[DFT-r2SCAN] Al4InP3Sb2 (Cm) (remark: doubtful): orientationally averaged effective hole mass (harmonic average) = 0.344 m_e
[DFT-HSE06] Mg2ZnO3 (P-3m1), (10-10) face, 7.8 Å film: ionization potential = 5.0 eV
[DFT-r2SCAN] Ba2YInTe5 (P21), neutral vacant Ba site (Va_Ba) (site 2 of 2), 36-atom cell, from the pure elements: defect formation energy = 6.3 eV
[DFT-PBE] face-centered cubic Ir, (001) face, 15.3 Å film: N(E) within ~0.2 eV of EF = 1.041 states/eV per atom
[DFT-r2SCAN] 2H-SnS2 (P-3m1), sheet, 4 layers: ionization potential = 6.9 eV [expt.: SnS2 (P-3m1): ionisation energy 6.54 eV]
[DFT (LDA)] TiZrPTe2 (R3m), two-dimensional structure, 1 layer: N(E) within ~0.2 eV of EF = 0.452 states/eV per atom
[DFT-PBEsol] YNbO4 (P2/c), substitutional Zr impurity at the Y site (Zr_Y), 1 in 4 (remark: doubtful: differences from other cells or methods may come from unequal k-meshes, smearings or other settings): largest on-site spin moment = 0.209 Bohr magnetons
[DFT-PBEsol] InAl2Sb3 (I-4m2), neutral H interstitial (H_i), 30-atom cell: computed width of the largest electronic gap close to EF = 0.616 eV, computed E_LUMO − E_HOMO = 0.000 eV
[DFT-PBEsol] CdSnAs2 (R-3m), neutral native Cd interstitial (Cd_i), 28-atom cell: N(E) within ~0.4 eV of EF = 0.444 states/eV per atom
[DFT-r2SCAN] WTiO4 (Imm2), (100) face, 4.0 Å film (remark: doubtful): N(E) within ~0.2 eV of EF = 0.133 states/eV per atom, spin polarisation of the electronic states near the Fermi level = 94.94 %
[PBE+D3(BJ)] Sb2Se3 (Pnma), two-dimensional structure, 4 layers: ionization potential = 5.0 eV [expt.: Sb2Se3 (orthorhombic, Pbnm setting, Pnma): ionisation energy 5.13 eV ((100) face, XPS valence band edge and secondary electron cut-off)]
[TPSS] zinc-blende SiGe: computed width of the largest electronic gap close to EF = 0.629 eV, computed E_LUMO − E_HOMO = 0.629 eV [expt.: Si0.5Ge0.5 (alloy, amorphous): optical gap 1.45 eV (film, hydrogenated a-Si,Ge:H, about 50 at.% Ge, glow discharge, Tauc plot)]
[optB88-vdW] GeBi2Te4 (R-3m), neutral antisite Bi on the Te sublattice (Bi_Te) (3-fold site), 28-atom cell, from the pure elements: defect formation energy = 0.8 eV
[DFT-PBEsol] V2TaMoSi4 (Pmm2), substitutional Zr impurity at the vanadium site (Zr_V) (next to 6 Si, 4 Ta and 2 V), 12.5% Zr: lattice parameter along the a axis = 2.977 angstrom, b = 7.824 angstrom, cell parameter along the c axis = 4.909 angstrom, average nearest-neighbor distance at the 12-coordinate dopant site = 2.835 angstrom, ΔV/V (per-atom volumes) = 2.400 %
[DFT-PBE] ZnInAlS4 (R3m), (11-20) face, 7.9 Å film: electron affinity = 4.4 eV
[DFT (LDA)] Sr2H3I (P-3m1), neutral vacant H site (Va_H) (12-fold site), 24-atom cell (remark: doubtful: the moment doesn't fit the electron count, so bands are partly filled on this k-mesh): computed width of the largest electronic gap close to EF = 1.903 eV, computed E_LUMO − E_HOMO = 0.000 eV
[r2SCAN+D3(BJ)] HfTiS4 (P2/m), two-dimensional structure, 1 layer: E_form = -1.6 eV/atom
[RPBE] Mg2SSe (R-3m), (11-20) surface, 3.8 Å film: ionization potential = 5.4 eV
[PET-OMat-S (machine-learned potential)] Mg4SiGe (R-3m): E_form = -0.2 eV/atom
[PBE+D3(BJ)] 2H β-GaSe, two-dimensional structure, 3 layers: ionization potential = 5.3 eV [expt.: GaSe (P-6m2): ionisation energy 5.4 eV (ultraviolet photoemission in ultrahigh vacuum)]
[PBE0@PBE] GaAl5N6 (P31m), (10-10) face, 14.1 Å film: ionization potential = 7.2 eV
[DFT-PBE] SrAl4 (I4/mmm): mean atomic volume = 22 Å^3/atom
[DFT-PBEsol] SnGe3Te4 (Cm), (010) face, 8.4 Å film: ionization potential = 4.5 eV
[DFT-PBE] PdNiGe2 (P21/m): E_form = -0.4 eV/atom